Simulation summary

DFT-PBEsol gives Al2PSb (space group P-4m2) (remark: without LO-TO splitting) a highest zone-center phonon frequency of 385 cm⁻¹.

DFT-PBEsol predicts that TiSiC₂ (space group P-4m2) (remark: without LO-TO splitting) has a highest zone-center phonon frequency of 810 cm⁻¹.

DFT (LDA) predicts that marcasite-type OsP2 (space group Pnnm) (remark: without LO-TO splitting) has a highest zone-center phonon frequency of 543 cm⁻¹.

DFT-PBEsol predicts that Sc₂BSi₂ (space group I4/mmm) (remark: without LO-TO splitting) has a highest zone-center phonon frequency of 900 cm⁻¹.

DFT-r2SCAN predicts that AlNbTiC (space group P-6m2) (remark: without LO-TO splitting) has a highest zone-center phonon frequency of 644 cm⁻¹.

DFT-PBEsol predicts that thallium bismuth sulfide (space group R-3m) (under 2 GPa) (remark: without LO-TO splitting) has a highest zone-center phonon frequency of 243 cm⁻¹.

Experimentally, Sn (alpha-Sn, diamond structure, Fd-3m) has a highest zone-centre phonon of 197 cm⁻¹ (film, Raman spectroscopy). MACE-MPA-0 (machine-learned potential) gives α-tin (under biaxial strain of -3% in the (001) plane) (remark: without LO-TO splitting) a highest zone-center phonon frequency of 165 cm⁻¹.

DFT-PBEsol predicts that B2 IrLu (remark: without LO-TO splitting) has a highest zone-center phonon frequency of 133 cm⁻¹.

MACE-MPA-0 (machine-learned potential) gives MoZrN (space group P3m1) (remark: without LO-TO splitting) a highest zone-center phonon frequency of 367 cm⁻¹.

PBE+D3(BJ) predicts that B2 AgMg (under biaxial strain of +3% in the (001) plane) (remark: doubtful: the k-mesh, or the interpolation on it, may be too coarse; without LO-TO splitting) has a highest zone-center phonon frequency of 208 cm⁻¹.

DFT-PBEsol predicts that Zn₂CaP₂ (space group P-3m1) (remark: without LO-TO splitting) has a highest zone-center phonon frequency of 298 cm⁻¹.

PET-MAD-S 1.6 (machine-learned potential) predicts that ScKTe₂ (space group R-3m) (remark: without LO-TO splitting) has a highest zone-center phonon frequency of 247 cm⁻¹.

DFT-r2SCAN predicts that NbHf₂C₂N (space group P3m1) (remark: without LO-TO splitting) has a highest zone-center phonon frequency of 635 cm⁻¹.

revPBE predicts that tetragonal diplatinum silicide (remark: without LO-TO splitting) has a highest zone-center phonon frequency of 316 cm⁻¹.

DFT-PBEsol gives GaIn₂P₃ (space group I-4m2) (remark: without LO-TO splitting) a highest zone-center phonon frequency of 341 cm⁻¹.

PET-OMat-S (machine-learned potential) gives SrSnGe (space group P-6m2) (remark: without LO-TO splitting) a highest zone-center phonon frequency of 165 cm⁻¹.